Computed values

Calculations on strontium lead selenide (Sr4PbSe5) (I4/mmm, tetragonal) (lattice parameters set to Sr4PbS5 values) with DFT (r2SCAN) yield an effective mass of electrons of 0.19 m_e. With DFT (LDA), we obtain for NaCl-type BaS ((111) in-plane biaxial strain of +0.8%) a strain energy of 0.743 meV/atom and a half-trace of the in-plane stress tensor (compression negative) of 0.592 GPa. With DFT (r2SCAN), we obtain for intermetallic Cr3Pd (Pm-3n, cubic) an E_form of 0.47 eV per atom. Calculations on La3Au2Si4 (C2/m) with SevenNet-0 (machine-learned potential) yield a Hill-averaged shear modulus G_H of 27.03 GPa, a VRH-averaged elastic modulus E of 74.02 GPa, a Poisson's ratio (Voigt–Reuss–Hill average) of 0.369, an aggregate compressional wave velocity V_P of 4.175 km s⁻¹, a polycrystalline shear wave velocity of 1.901 km s⁻¹ and a Θ_D (elastic) of 225.1 K. With PET-OMat-S (machine-learned potential), we obtain for Mg4Ir4Ga2SiGe (I4mm, tetragonal) a bulk modulus K of 108 GPa. With EAM (force field), we obtain for intermetallic Ti5Al (Cmmm, orthorhombic) (+1.6% biaxial strain parallel to (001), zero out-of-plane strain) a strain energy of 6.457 meV/atom and a half-trace of the in-plane stress tensor (compression negative) of 3.615 GPa. Measurements on ZrO2 (Fm-3m) find a volume of 10.99 Å³/atom (diffraction). Calculations on fluorite ZrO2 with MACE-MPA-0 (machine-learned potential) yield an atomic volume of 11.4 Å³ per atom. With DFT (LDA), we obtain for AgTaO3 (Pm-3m) (on the lattice of KTaO3) an elastic stiffness c44 of 55.89 GPa, a Poisson's ratio (Voigt–Reuss–Hill average) of 0.316, an aggregate compressional wave velocity V_P of 6.058 km s⁻¹, a polycrystalline shear wave velocity of 3.145 km s⁻¹ and a Θ_D (elastic) of 452.3 K.